MoS2 in P63/mmc; r2SCAN meta-GGA; volume 19.0 Å³/atom; vs measured: volume 17.73 Å³/atom (diffraction)
TiPN3 in Cc; r2SCAN meta-GGA; volume 13.3 Å³/atom
Zr5Sn3N in P63/mcm; r2SCAN meta-GGA; volume 19.9 Å³/atom
NaGeTaS5 in P-1; r2SCAN+rVV10; volume 23.1 Å³/atom
BeGa2Se4 in I-4; r2SCAN meta-GGA; volume 22.4 Å³/atom
L-SbOF; r2SCAN+D3; volume 16.3 Å³/atom; vs measured: volume 16.62 Å³/atom (diffraction)
Li5Si3B5O16 in P-4; r2SCAN meta-GGA; volume 8.8 Å³/atom
NbPbS2 in P-6m2; r2SCAN meta-GGA; volume 20.9 Å³/atom
BiYTe8 in P4mm; rev-vdW-DF2; volume 31.5 Å³/atom
Sn2Cs2O3 in I213; r2SCAN+rVV10; volume 25.2 Å³/atom; vs measured: Sn2Cs2O3 (Pnma): volume 26.63 Å³/atom (diffraction)
K3Be4P5O18 in C2; r2SCAN+rVV10; volume 13.1 Å³/atom
Th5P6 in C2/m; r2SCAN meta-GGA; volume 27.7 Å³/atom
CaAlTeBr3 in P3m1; r2SCAN+D3; volume 32.6 Å³/atom
Pd3NaSb2 in P6mm; r2SCAN meta-GGA; volume 21.0 Å³/atom
alpha-MgH2 in P42/mnm; r2SCAN+rVV10; volume 10.0 Å³/atom; vs measured: volume 10.27 Å³/atom (diffraction)
Fe3Nb3C in Fd-3m; r2SCAN meta-GGA; volume 13.6 Å³/atom
V3SbS6 in Cm; r2SCAN meta-GGA; volume 18.9 Å³/atom
Na3ZrSbO6 in R-3c; r2SCAN meta-GGA; volume 13.4 Å³/atom
BeSc in Pm-3m; r2SCAN meta-GGA; volume 16.0 Å³/atom
SrB6 in Pm-3m; r2SCAN meta-GGA; volume 10.5 Å³/atom
NbTi2C3 in P63/mmc; r2SCAN meta-GGA; volume 10.5 Å³/atom
RbSn3SbTe5 in Cm; r2SCAN meta-GGA; volume 36.3 Å³/atom
RhRuMnMo in P4mm; r2SCAN meta-GGA; volume 14.2 Å³/atom
TiCs2F6 in P-3m1; r2SCAN meta-GGA; volume 18.5 Å³/atom; vs measured: volume 18.59 Å³/atom (295 K, diffraction)